## α-SnO (space group P4/nmm)
PBE+D3(BJ) results
mean atomic volume: 17.5 Å^3/atom
measured: volume = 17.48 Å³/atom (diffraction)

## ZrTi3O8 (space group C2/m)
MACE-MPA-0 (machine-learned potential) results
mean atomic volume: 11.3 Å^3/atom

## InMo (space group Pm-3m, cubic)
PET-MAD-S 1.6 (machine-learned potential) results
mean atomic volume: 18.0 Å^3/atom

## FeNiSi2 (space group P21, monoclinic)
PET-OMAD-S (machine-learned potential) results
mean atomic volume: 10.8 Å^3/atom

## FeSi-type ruthenium monosilicide (space group P213, cubic)
PBE results
mean atomic volume: 13.3 Å^3/atom

## Te5Se3 (space group Pm-3m, cubic)
PBEsol results
mean atomic volume: 27.6 Å^3/atom

## lithium gallium telluride (space group P-4m2, tetragonal)
PBEsol results
mean atomic volume: 29.1 Å^3/atom

## La2AlGaO6 (space group R-3, rhombohedral)
MACE-MPA-0 (machine-learned potential) results
mean atomic volume: 11.6 Å^3/atom